We ran PBEsol on MgP2 (Pna21) (remark: without LO-TO splitting) and found that its top optical phonon is 463 cm⁻¹.
We ran MACE-MPA-0 (machine-learned potential) on RbTaO$_3$ (rubidium tantalate) (R$\bar{3}$) (on the lattice of KTaO3) (remark: without LO-TO splitting) and found that its top optical phonon is 778 cm⁻¹.
When Hg3Mg3S5Te (P3m1) (on the lattice of Cd3Mg3S5Te) is calculated with r2SCAN (remark: without LO-TO splitting), the top optical phonon is 382 cm⁻¹.
Experimentally, FeCr2S4 (cubic spinel, Fd-3m) at ambient pressure has a highest zone-centre phonon of 380 cm⁻¹ (single crystal, FIR reflectivity). When FeCr2S4 (C2/m) (at 12 GPa) is calculated with PET-OMat-S (machine-learned potential) (remark: without LO-TO splitting), the top optical phonon is 461 cm⁻¹.
We ran SOGGA on InHf$_2$N (R$\bar{3}$m) (remark: without LO-TO splitting) and found that its top optical phonon is 556 cm⁻¹.
We ran PBEsol on AlNaS$_2$ (R$\bar{3}$m) (remark: without LO-TO splitting) and found that its top optical phonon is 438 cm⁻¹.
When InSr$_2$O$_3$F (P4/nmm) (on the lattice of Ba2InO3F) is calculated with r2SCAN (remark: without LO-TO splitting), the top optical phonon is 573 cm⁻¹.
We ran PBEsol on Ga$_3$In$_3$P$_4$As$_2$ (P3m1) (remark: without LO-TO splitting) and found that its top optical phonon is 366 cm⁻¹.
When MgSeO$_4$ (magnesium selenate) (I$\bar{4}$) is calculated with r2SCAN (remark: without LO-TO splitting), the top optical phonon is 912 cm⁻¹.
When FeLuSr$_2$O$_6$ (Fm$\bar{3}$m) is calculated with HSEsol (remark: not the ground state; without LO-TO splitting), the top optical phonon is 815 cm⁻¹.
We ran PET-MAD-S 1.6 (machine-learned potential) on CaRbCsF$_4$ (I4mm) (remark: without LO-TO splitting) and found that its top optical phonon is 415 cm⁻¹.
When InY$_3$N (Pm$\bar{3}$m) (+0.75% biaxial strain in the (001) plane) is calculated with r2SCAN (remark: without LO-TO splitting), the top optical phonon is 411 cm⁻¹.
When CdSiF$_6$ (R$\bar{3}$) (+1% biaxial strain in the (10-10) plane) is calculated with HSE06 (remark: without LO-TO splitting), the top optical phonon is 707 cm⁻¹.
We ran PBEsol on ordered Cd$_{0.25}$Hg$_{0.75}$Te (Amm2) (+3.6% shear strain between [001] and [100]) (remark: without LO-TO splitting) and found that its top optical phonon is 145 cm⁻¹.
We ran HSE06 on Li$_5$YF$_8$ (I$\bar{4}$m2) (remark: without LO-TO splitting) and found that its top optical phonon is 553 cm⁻¹.
We ran r2SCAN on ordered In$_{0.2}$Ga$_{0.8}$P (Imm2) (remark: without LO-TO splitting) and found that its top optical phonon is 383 cm⁻¹.